{"formula": "AgTi₄N₂", "sg": "Cmcm, #63", "xc": "HSE", "calculated electronic band gap [eV]": 0.0}
{"formula": "TiMgN₂", "sg": "R3̄m, #166", "case": "spin-restricted", "xc": "r²SCAN", "formation energy [eV/atom]": -1.6}
{"formula": "calcium copper titanate", "sg": "Im3̄, #204", "expt.": "bulk modulus = 212 GPa (powder, energy-dispersive X-ray diffraction to 46 GPa at room temperature)", "xc": "GGA-PBEsol", "bulk modulus K [GPa]": 223}
{"formula": "manganese(II) iodate", "sg": "P2₁, #4", "xc": "HSE", "calculated electronic band gap [eV]": 3.8}
{"formula": "Al₃Pd₄La₂", "sg": "Cmce, #64", "case": "pH: 7", "xc": "a Pourbaix diagram (r²SCAN, with tabulated energies of ions and oxides)", "aqueous decomposition free energy ΔG_pbx at 1.23 V and pH 7 [eV/atom]": 4.50, "proportion of atoms other than O and H forming aqueous or gaseous species at 1.23 V and pH 7 [%]": 22, "volume ratio of oxygen-containing solid products to the parent phase at pH 7 and 1.23 V": 1.4}
{"formula": "NaClO₄·2H₂O", "sg": "P1̄, #2", "xc": "r²SCAN+rVV10", "bulk modulus K [GPa]": 19}
{"formula": "Sb₃AsTe₆", "sg": "P2₁/m, #11", "xc": "r²SCAN", "magnetic moment per atom [μB per atom]": 0.0}
{"formula": "UH₂I₂", "sg": "P3̄m1, #164", "xc": "r²SCAN+rVV10", "atomic volume [Å³ per atom]": 21}
{"formula": "HoCo4Ni", "sg": "P-6m2", "case": "neutral Co vacancy, Co-rich", "xc": "r²SCAN", "formation energy [eV]": 0.9}
{"formula": "CdBiSb", "sg": "P1", "xc": "r²SCAN", "formation energy [eV/atom]": 0.1}
{"formula": "Hf2CoIn", "sg": "Fm-3m", "case": "(210) surface", "xc": "r²SCAN+rVV10", "specific surface energy [J m⁻²]": 2.1}
{"formula": "BaPd2P4", "sg": "I4/mmm", "case": "compare: mixture", "xc": "GGA-PBEsol", "PBEsol equilibrium volume [Å³ per atom]": 19.44, "E_form at the PBEsol level [eV/atom]": -0.742}
{"formula": "(311)-oriented CaBa₄LiSi₈B₄O₂₈ surface", "sg": "Fmm2, #42", "xc": "GGA-PBEsol", "remark": "perhaps lowered by a distortion", "specific surface energy [J m⁻²]": 0.9}
{"formula": "WV₇Ca₁₂O₃₂", "sg": "P1, #1", "xc": "PBE0", "formation energy [eV/atom]": -2.9}
{"formula": "(100)-oriented TiNi₄GeO₈ surface", "sg": "F4̄3m, #216", "xc": "HSE06, as a correction to r²SCAN+U+rVV10", "remark": "about 0.8 eV less on a face of like energy", "IP (HSE06) [eV]": 8.10, "E_vac − E_CBM (HSE06, most stable face) [eV]": 3.89}
{"formula": "ordered GeSe₀.₂₅S₀.₇₅", "sg": "P1̄, #2", "case": "Ga substitutional on Ge", "xc": "r²SCAN+rVV10, against HSE06's band edges", "energy separation between the deepest defect level and the nearest band edge [eV]": 0.55, "acceptor energy level EA measured from the top of the valence band [eV]": 0.55, "classical capture barrier height in the configuration coordinate diagram [eV]": 0.50, "peak position of the acceptor luminescence band [eV]": 0.78}